Computed values

## W2Mo2Se7Te (Pm), (001) biaxial strain, ε∥ = +2%, ε⊥ = 0
PBE+D3(BJ) results
E_strain: 10.45 meV atom⁻¹
mean biaxial stress (tension positive): 4.059 GPa

## cubic ZrO2 (Fm-3m)
DFT-PBE results
unit-cell edge length a: 5.118 Å
density ρ: 6.104 g/cm³
avg. NN distance rNN: 2.216 Å
lab value: a = 5.09 Å (cubic fluorite, extrapolated to 0 K), density = 5.9 g/cm³ (cubic, stabilised with CaO)

## AlGa3Sb3As (Cm)
MACE-MPA-0 (machine-learned potential) results
Voigt–Reuss–Hill shear modulus: 26.41 GPa
Hill Young's modulus EH: 67.53 GPa
Poisson's ratio νH in the Hill approximation: 0.279
empirically estimated Vickers hardness: 3.987 GPa
vL (polycrystal): 4.159 km/s
polycrystalline transverse sound velocity: 2.304 km/s

## W2Mo2S5Se3, ultrathin sheet, in-plane uniaxial ε = +2.4%, ⊥ shortest lattice translation
DFT-PBEsol results
E_strain: 6.406 meV atom⁻¹
2D uniaxial stress σ (positive in tension): 2.940 N/m

## Fe2PtNi5 (Pmm2), under uniaxial strain of +3% in the [001] direction
PET-OMat-S (machine-learned potential) results
cell volume per atom: 12 Å3/atom

## Cd3SnTe4 (P4/mmm), on the lattice of Pb3SnTe4
DFT-r2SCAN results
remark: doubtful
density of states within about 0.2 eV of the Fermi energy: 0.231 states/eV per atom

## NbW2HfSe8 (Pmm2)
r²SCAN+rVV10 results
heat of formation: -0.8 eV/atom

## AuNiPdGe (P3m1), on the lattice of AuNiPdSn
DFT (LDA) results
remark: doubtful
density of states within about 0.2 eV of the Fermi energy: 0.535 states/eV per atom
average Fermi velocity: 4.047 10⁵ m/s

## Mg2HfZrO6 (P4/mmm)
MACE-MPA-0 (machine-learned potential) results
remark: without LO-TO splitting
highest Γ-point phonon frequency: 838 cm⁻¹

## VSbCl (P3m1)
vdW-DF-cx results
remark: not the ground state; doubtful
density of states within about 0.2 eV of the Fermi energy: 0.511 states/eV per atom
degree of spin polarisation around EF: -23.29 %

## ordered Sn0.5Ge0.5 (C2/m), (010) biaxial strain, ε = +1.5%
rSCAN results
remark: doubtful
average Fermi velocity: 9.170 10⁵ m/s

## GeSi2C2 (R3m), at p = 4.5 GPa
GFN1-xTB (tight binding) results
density of states within about 0.2 eV of the Fermi energy: 0.216 states/eV per atom

## Hf2SSe2Te (Cm)
PBE+D3(BJ) results
remark: doubtful
density of states within about 0.2 eV of the Fermi energy: 0.090 states/eV per atom

## Ba2ZrRuO6 (Fm-3m)
DFT-PBE results
cell volume per atom: 14 Å3/atom

## W3S5Se (Cm), (001) biaxial strain, ε = +2%
PBE+D3(BJ) results
remark: doubtful
static dielectric constant ε0: 12

## Ca3ScFeO6 (R-3c)
PBE+U results
unit-cell edge length a: 9.364 Å
unit-cell parameter c: 10.86 Å

## Ga2AlN3 (R3)
PET-OMat-S (machine-learned potential) results
heat of formation: -0.8 eV/atom

## InGa2N3 (Cm), under uniaxial strain of -1% in the [010] direction
GFN1-xTB (tight binding) results
E_strain: 0.507 meV atom⁻¹
σ_uniaxial (tensile > 0): -1.197 GPa

## NbWS4 (P-6m2)
rVV10 results
density ρ: 5.806 g/cm³
avg. NN distance rNN: 2.471 Å
unit-cell edge length a: 3.292 Å
unit-cell parameter c: 12.34 Å
average S-site bond length (3 nearest neighbors): 2.471 Å

## ordered Cd0.25Zn0.75Se (P-43m), same cell size and shape as CdZn3S4
DFT-PBEsol results
remark: without LO-TO splitting
highest Γ-point phonon frequency: 278 cm⁻¹

## Y3Sc2GaN6 (P3m1)
PET-OMAD-S (machine-learned potential) results
heat of formation: -1.6 eV/atom

## ordered Cd0.5Zn0.5Se (R3m), (0001) biaxial strain, ε = +4.5%
HSE06@PBE results
computed VBM–CBM gap: 1.3 eV
lab value: unstrained Cd0.5Zn0.5Se (alloy, F-43m): band gap = 2.1 eV (experimental value quoted from Adachi's 2009 compilation)

## Ni2AsBr (P-4m2), +1.2% uniaxial strain along [100]
DFT-PBEsol results
E_strain: 0.593 meV atom⁻¹
σ_uniaxial (tensile > 0): 0.898 GPa

## Cs2SeBr6 (Fm-3m), under uniaxial strain of -1.2% in the [111] direction
DFT-PBEsol results
computed VBM–CBM gap: 1.7 eV